Q: What does PBEsol give for NaAsCO (R3m) (remark: doubtful)?
A: The unit cell dimension c is 16.11 Å.

Q: What does PBEsol give for Be2C (Fm-3m)?
A: The V/N is 7 Å³ per atom.
Experimentally, Be2C (Fm-3m) has a volume of 6.77 Å³/atom (diffraction).

Task: estimate the GLLB-SC result for CaCN2 (R-3m).
Answer: hole conductivity effective mass (directional harmonic mean) 0.963 m_e

Task: estimate the WC result for cubic IrSn₂ (Fm-3m) (remark: doubtful).
Answer: mean Fermi speed 7.546 10⁵ m/s

Q: What does HSE06 give for T2-MgAl₂C₂?
A: The computed lowest direct bandgap is 3.935 eV.

Q: What does PBEsol give for BaSr3S4 (Pm-3m)?
A: The speed of sound (longitudinal, polycrystalline) is 4.892 km s⁻¹, the S-wave velocity of the polycrystalline material is 2.847 km s⁻¹ and the Debye characteristic temperature from elastic data is 309.4 K.

Q: What does PBEsol on HSE06 bands + SOC give for InAl2N3 (P3m1) (-3% biaxial strain in the (0001) plane)?
A: The orientation-averaged electron mobility at 300 K is 567.1 cm²/(V s), the average electron mobility in the strained plane at 300 K is 459.7 cm²/(V s), the electron drift mobility at 300 K, perpendicular to the strain plane is 781.9 cm²/(V s), the μp at 300 K (isotropic average) is 21.98 cm²/(V s), the mean in-plane hole mobility at 300 K (plane of strain) is 32.85 cm²/(V s) and the μh (300 K, perpendicular to the strained plane) is 0.225 cm²/(V s).

Q: What does PBEsol give for NiAs-type NiTe (P63/mmc)?
A: The bulk modulus B is 119 GPa.
Measurements on it find a bulk modulus of 103 GPa.

Q: What does rSCAN give for rhombohedral InAl₃As₄ (R3m)?
A: The V/N is 24 Å³ per atom.

Q: What does HSE06 give for osarsite (OsAsS) (P2₁/c)?
A: The computed lowest direct bandgap is 2.214 eV.

Q: What does LAK give for zinc-blende ZnSe (F-43m) (+1% biaxial strain in the (111) plane)?
A: The V/N is 24 Å³ per atom.
As measured, unstrained ZnSe (F-43m) has a volume of 22.55 Å³/atom (diffraction).

Task: estimate the r2SCAN result for Ga3N2P (P3m1) (remark: doubtful).
Answer: direction-averaged Drude plasma frequency 1.749 eV, basal-plane Drude plasma energy ħω_p 1.913 eV, intraband plasma energy for polarisation parallel to the c axis 1.365 eV and bulk resistivity × MFP, c direction 173.5 10⁻¹⁶ Ω m²

Task: estimate the LDA result for cubic OsSi (Pm-3m).
Answer: D(E) averaged from about 0.4 eV below to about 0.4 eV above EF 0.162 states/eV per atom

Task: estimate the PBEsol result for tetragonal TiRhIrAl (P4mm) (on the lattice of TiRhCoAl).
Answer: product of resistivity and electron mean free path in the ab plane 7.565 10⁻¹⁶ Ω m² and bulk resistivity × MFP, c direction 33.15 10⁻¹⁶ Ω m²

Task: estimate the PBEsol result for trigonal Ta₂VNbC₂ (P3m1).
Answer: bulk modulus B 250 GPa

Task: estimate the PBEsol result for rhombohedral VNbCB (R3m).
Answer: bulk modulus B 278 GPa